LDA predicts that a (101) film of Nb2Co (around 10 angstroms thick, outermost cobalt swapped out for manganese) has a D(E) averaged from about 0.2 eV below to about 0.2 eV above EF of 1.292 states/eV per atom.
PET-OMat-S (machine-learned potential) gives Mg2Ni10AsP3 (C2) a cell volume per atom of 12.7 Å³/atom.
r²SCAN predicts that Sn substituting for W in hP12-WB2 (P63/mmc) (1 in 16) has a D(E) averaged from about 0.4 eV below to about 0.4 eV above EF of 0.274 states/eV per atom.
GGA-PBEsol predicts that S_O (site 3 of 6) in CuI2O6 (P21) (1/24 substitution) has an energy of substitution of 1.98 eV.
r2SCAN+rVV10 predicts that V_Sc^{0} in Sc2CrSbO8 (Cmmm) (24-atom host supercell, chemical potentials taken from the elemental phases) has a defect formation enthalpy ΔHf of 14.04 eV.
HSE06 gives Pb_Sr (10-fold site) in palmierite-type Sr3V2O8 (1/6 substitution) a calculated largest energy gap near the Fermi level of 4.999 eV and a calculated electronic gap between occupied and empty levels of 4.999 eV. In experiments on undoped Sr3V2O8 (R-3m), the band gap is 3.75 eV (powder, UV-vis diffuse reflectance).
HSE06 gives Si_C in tetragonal YC2 (1/16 substitution) an energy of substitution of 1.77 eV.
DD-RSH-CAM predicts that H_i^{0} in AgVF6 (C2/m) (supercell size: 32 atoms) has a calculated electronic gap between occupied and empty levels of 3.262 eV, a net magnetic moment of the simulation cell (spin only) of 1 μB and a largest on-site spin moment of 0.825 μB.